LaB8 in R-3m
functional: PBE
ΔH$_{f}$: -0.08 eV atom⁻¹

B$_{10}$Pt$_{2}$Ti$_{7}$ in #65
functional: PBE
cell volume per atom: 10.1 Å³/atom

Cl$_{3}$NiTl in #194
functional: r2SCAN+rVV10
ΔH$_{f}$: -1.17 eV atom⁻¹

Na$_{2}$O$_{4}$Ru in #227, double counting: following, kelvin: 600
functional: PBEsol+DMFT at 600 K, paramagnetic
DMFT band gap in the paramagnetic phase: 0.3 eV
largest long-lived local moment along one axis in paramagnetic DMFT: 1.3 Bohr magnetons
highest DMFT-calculated instantaneous local moment along the quantization axis: 1.94 Bohr magnetons

F$_{8}$PbZr in #7
functional: r2SCAN+rVV10
magnetization M: 0.00 μB/atom

Li3YCl6 in R3
functional: HSE06
calculated energy band gap: 6.45 eV

ClINb in #2
functional: r2SCAN+rVV10
ΔH$_{f}$: -0.91 eV atom⁻¹

CrMnPt$_{2}$ in #123
functional: r2SCAN
ρ: 14.25 g/cm³
formation energy with respect to competing phases: -23 meV atom⁻¹
cohesive energy (E$_{coh}$): 5.16 eV atom⁻¹
DOS at the Fermi level: 0.33 per eV per atom

IrLaTe in #216
functional: r2SCAN
remark: the crystal is unstable
ΔE for Te(s) release: -2.55 eV atom⁻¹

Fe$_{4}$LaY in #216
functional: PBE
magnetization M: 1.28 μB/atom

Co$_{4}$Li$_{2}$O$_{5}$ in #119
functional: HSE06
calculated energy band gap: 2.82 eV

EuGeIr in #62
functional: PBE
magnetization M: 0.00 μB/atom

Cl$_{6}$CoLiMo in #149
functional: r2SCAN+rVV10
magnetization M: 0.00 μB/atom

NdAgAs2 in P4/nmm
functional: r2SCAN
cell volume per atom: 21.7 Å³/atom
measured: NdAgAs2 (Pmmn): volume = 21.34 Å³/atom (diffraction)

CrHg$_{3}$O$_{6}$ in #2
functional: r2SCAN, on the structure from r2SCAN+rVV10, of the electrons alone
refractive index from the r2SCAN meta-GGA: 2.324
Δn (r2SCAN): 0.302

manganosite (manganese(II) oxide)
functional: r2SCAN+U
modulus of elasticity in shear: 68 GPa
Young's modulus of elasticity: 179 GPa
measured: shear modulus = 66 GPa (cubic, 293 K, polycrystal average from single-crystal data), Young's modulus = 173 GPa (cubic, polycrystal, 293 K)

LaC6 in P63/mmc
functional: r2SCAN
ρ: 4.50 g/cm³
formation energy with respect to competing phases: -5 meV atom⁻¹
cohesive energy (E$_{coh}$): 7.23 eV atom⁻¹
DOS at the Fermi level: 0.23 per eV per atom

CNV$_{2}$ in #194
functional: r2SCAN
cell volume per atom: 8.9 Å³/atom

B$_{2}$Be$_{2}$Co in #71
functional: r2SCAN
modulus of elasticity in shear: 97.2 GPa
Young's modulus of elasticity: 252 GPa

AlLi$_{3}$O$_{5}$Si in #33
functional: r2SCAN
ΔH$_{f}$: -2.78 eV atom⁻¹

LiInSe$_{2}$ (lithium indium diselenide) in #166
functional: r2SCAN+rVV10
calculated energy band gap: 1.25 eV
measured: LiInSe2 (Pna21): band gap = 2.86 eV

C$_{2}$SiV in #166
functional: r2SCAN
ΔH$_{f}$: 0.13 eV atom⁻¹

F$_{3}$GeK in #166
functional: r2SCAN+rVV10
magnetization M: 0.00 μB/atom

OsTh$_{2}$ in #140
functional: r2SCAN
ΔH$_{f}$: -0.25 eV atom⁻¹

FeO$_{6}$Ra$_{2}$Ru in #166
functional: r2SCAN+U
cell volume per atom: 14.2 Å³/atom

orthorhombic gadolinium orthoferrite
functional: r2SCAN+U
maximal altermagnetic spin-splitting energy: 0.09 eV
mean altermagnetic band splitting: 0.014 eV
E(lowest non-altermagnetic order) − E(lowest altermagnetic order): 32.6 meV per magnetic atom

BaSi$_{2}$ (barium disilicide) in #194
functional: r2SCAN
ΔH$_{f}$: -0.43 eV atom⁻¹
measured: BaSi2 (Pnma): formation enthalpy = -140 kJ/mol (powder, Knudsen effusion vapour pressures)

anti-K2NiF4-type Ca$_{4}$OSb$_{2}$
functional: diffusion Monte Carlo on cohesion (with LDA's fixed nodes, against r2SCAN)
DMC correction to the cohesive energy: -0.19 eV atom⁻¹

Al$_{2}$Gd$_{3}$ in #136
functional: r2SCAN
cell volume per atom: 26.5 Å³/atom

Ba$_{7}$Ir$_{4}$ in #217
functional: r2SCAN
calculated energy band gap: 0.00 eV

Mo$_{3}$NaS$_{3}$ in #176
functional: r2SCAN
ρ: 4.96 g/cm³
formation energy with respect to competing phases: 12 meV atom⁻¹
cohesive energy (E$_{coh}$): 4.69 eV atom⁻¹
DOS at the Fermi level: 0.03 per eV per atom

Li$_{4}$O$_{5}$Re in #87
functional: r2SCAN
maximum local magnetic moment: 0.41 Bohr magnetons
μ_0M_s: 0.00 T
abs(P(E$_{F}$)): 0.0 %
energetic preference for ferromagnetism over the lowest-lying alternative ordering: -4 meV per magnetic atom